With HSE, we obtain for Nb2CrMn in Fm-3m (+2% uniaxial strain along [001]) (remark: without LO-TO splitting) a highest-frequency Γ mode without LO–TO splitting of 280 cm^-1.
Calculations on cesium lead fluoride (CsPb2F5) in I4/mmm (under uniaxial strain of +0.8% in the [100] direction) with DD-r2SCANH yield a computed smallest direct gap of 6.436 eV.
With GGA-PBEsol, we obtain for intermetallic TiNbCu in P4/nmm a bulk elastic modulus of 153 GPa.
With r²SCAN, we obtain for ordered Sc0.5Al0.5N in R-3m a computed smallest direct gap of 1.940 eV.
Calculations on intermetallic TaMo3Au2 in Amm2 with MN15-L yield a DOS near EF (about ±0.4 eV) of 0.687 states/eV per atom.
With PET-OMAD-S+D3(BJ) (machine-learned potential), we obtain for ordered Hg0.2Zn0.8Se0.2Te0.8 in R3m a volume per atom of 27.1 Å³/atom.
With r²SCAN, we obtain for ordered Cs0.5K0.5PO2 in C2 (remark: without LO-TO splitting) a highest-frequency Γ mode without LO–TO splitting of 873 cm^-1.
Calculations on magnesium calcium oxide (MgCa3O4) in Cmmm with r²SCAN yield a volume per atom of 12.8 Å³/atom.
With WC, we obtain for 4H-metallic silver (under uniaxial strain of -1.2% in the [11-20] direction) a DOS near EF (about ±0.2 eV) of 0.279 states/eV per atom and a mean Fermi speed of 13.47 10⁵ m/s.
With r2SCAN+D3(BJ), we obtain for Li4CuPBrCl in Imm2 an E_form of -1.13 eV per atom.
With r2SCAN+D3(BJ), we obtain for tetragonal scheelite bismuth vanadium tetraoxide (under uniaxial strain of -1% in the [001] direction) (remark: without LO-TO splitting) a highest-frequency Γ mode without LO–TO splitting of 829 cm^-1. Experimentally, unstrained BiVO4 (monoclinic scheelite (clinobisvanite), C2/c) has a highest zone-centre phonon of 826 cm⁻¹ (powder, Raman spectroscopy).
With vdW-DF3-opt1, we obtain for In3Al3P5As in Cm (remark: doubtful: it includes the strain energy of another functional's geometry) an E_form of -0.40 eV per atom.